## Sr<sub>2</sub>FeBiO<sub>6</sub> (space group P4/mmm, #123)
SevenNet-l3i5 (machine-learned potential) results
remark: without LO-TO splitting
top optical phonon: 688 cm⁻¹

## VTiCN (space group Cm, #8)
LAK results
density of states within about 0.4 eV of the Fermi level: 0.417 states/eV per atom

## BaSrZr<sub>2</sub>Se<sub>6</sub> (space group P-6m2, #187)
PBE+rVV10L results
volume: 27.8 Å³ per atom

## PbH<sub>2</sub>GeO<sub>4</sub> (space group I-42d, #122), at 6 GPa
r2SCAN results
hole mass (harmonic mean over directions): 1.784 m_e

## Fe<sub>2</sub>Pt<sub>3</sub>PdNi<sub>2</sub> (space group Pmm2, #25), under uniaxial strain of -0.8% in the [001] direction
PBEsol results
density of states within about 0.2 eV of the Fermi level: 0.922 states/eV per atom
spin polarisation near the Fermi level: -52.37 %
largest spin moment on one atom: 3.096 μB
energy relative to the unstrained cell: 0.495 meV/atom
uniaxial stress, positive in tension: -1.375 GPa

## Sb<sub>2</sub>PCl (space group P3m1, #156), at 3 GPa
PBEsol results
change in volume: -5.725 %

## SnGeSi<sub>14</sub> (space group P-42m, #111), under uniaxial strain of -4.5% in the [100] direction
PET-MAD-S 1.6 (machine-learned potential) results
energy relative to the unstrained cell: 12.42 meV/atom
uniaxial stress, positive in tension: -4.067 GPa

## GaAl<sub>2</sub>N<sub>3</sub> (space group Immm, #71), +1.6% [100] uniaxial strain, lateral dimensions fixed
r2SCAN results
hole mass (harmonic mean over directions): 0.708 m_e

## aluminum monoselenide (space group C2/m, #12)
PBEsol+D3(BJ) results
hole mass (harmonic mean over directions): 0.444 m_e

## Co2NI (space group P-4m2)
PBE results
density of states within about 0.2 eV of the Fermi level: 1.273 states/eV per atom
mean Fermi velocity: 1.548 10⁵ m/s
elastic constant C11: 139.2 GPa
elastic constant C12: 78.65 GPa
elastic constant C13: 56.94 GPa
elastic constant C33: 119.3 GPa

## B13C2 (space group R-3m), -1.5% biaxial strain in the (10-10) plane
r2SCAN results
volume: 7.2 Å³ per atom

## orthorhombic Ta2WCN2 (space group Amm2, orthorhombic), +0.8% biaxial strain in the (100) plane
PBE results
calculated band gap: 0.00 eV

## Cd<sub>2</sub>SeS (space group P-4m2, #115), biaxial ε<sub>∥</sub> = +1.5%, (001) plane
Stillinger-Weber (force field) results
volume: 26.7 Å³ per atom

## Ni<sub>4</sub>MnCu<sub>3</sub> (space group I4/mmm, #139)
WC results
net moment: 0.58 μB per atom

## Mn<sub>2</sub>SeTe (space group P3m1, #156)
PET-OMat-S (machine-learned potential) results
remark: not the ground state
volume: 29.0 Å³ per atom

## parascandolaite (potassium magnesium fluoride)
LDA results
lowest optical phonon at the zone centre (negative if imaginary): 159.5 cm⁻¹
mean electronic relative permittivity: 2.135
long-wavelength refractive index (mean over directions): 1.461
birefringence (extraordinary less ordinary index): 0.000
measured: electronic permittivity = 1.85 (single crystal, infrared reflectivity at room temperature), refractive index = 1.392 (at 589 nm)

## AlAsO4 (space group P3121), +1.5% biaxial strain in the (0001) plane
PBEsol results
lattice constant a: 5.126 Å
lattice constant c: 11.26 Å
density: 3.226 g/cm³
mean distance to the nearest neighbour: 1.707 Å
shortest distance from Al to its first shell of neighbours: 1.758 Å
longest distance from Al to its first shell of neighbours: 1.761 Å
measured: unstrained AlAsO4 (trigonal, P3121): a = 5.03, c = 11.23 Å, density = 3.25 g/cm³ (298 K)

## ZrSnS<sub>4</sub> (space group Imma, #74), cell parameters taken from TiSnS<sub>4</sub>
PBE results
remark: without LO-TO splitting
top optical phonon: 339 cm⁻¹

## Zn<sub>4</sub>Te<sub>3</sub>S (space group P-43m, #215), biaxial ε<sub>∥</sub> = -2.4%, (001) plane
PET-OMAD-S (machine-learned potential) results
volume: 25.1 Å³ per atom

## PbGeO<sub>2</sub> (space group Cm, #8), cell parameters taken from SnGeO<sub>2</sub>
LDA results
remark: doubtful
hole mass (harmonic mean over directions): 2.014 m_e

## TaCu (space group R-3m, #166)
r2SCAN results
calculated band gap: 0.00 eV

## Lu<sub>4</sub>PdGe<sub>8</sub> (space group Pmm2, #25), at 10 GPa
r2SCAN results
density of states within about 0.4 eV of the Fermi level: 0.294 states/eV per atom

## WPI (space group P-6m2), at 1 GPa
r2SCAN+rVV10 results
calculated band gap: 0.00 eV

## Sc<sub>2</sub>GaN<sub>3</sub> (space group Immm, #71), at 10 GPa
PBE results
static permittivity: 54.7

## W2S3Se (space group P-3m1), +1.2% biaxial strain in the (0001) plane
SevenNet-0+D3(BJ) (machine-learned potential) results
lowest optical phonon at the zone centre (negative if imaginary): 14.61 cm⁻¹

## WMoS<sub>3</sub>Se (space group P3m1, #156), under uniaxial strain of -4.5% in the [0001] direction
PBE+D3(BJ) results
volume: 17.2 Å³ per atom

## WCo3PtNi3 (space group P-4m2)
PBEsol results
net moment: 0.41 μB per atom

## Au<sub>2</sub>CuSn<sub>3</sub> (space group C2/m, #12)
BLYP results
energy of formation: 0.01 eV per atom

## CaMgNH (space group Imma, #74)
PBE0@PBE results
calculated band gap: 3.78 eV

## SbFeO<sub>3</sub> (space group R3c, #161)
PBEsol results
calculated band gap: 0.89 eV

## PbAl<sub>2</sub>SnO<sub>6</sub> (space group Fm-3m, #225)
PET-OMat-S (machine-learned potential) results
bulk modulus: 150 GPa

## HfWO5 (space group Pmn21)
PBE results
remark: doubtful
hole mass (harmonic mean over directions): 4.114 m_e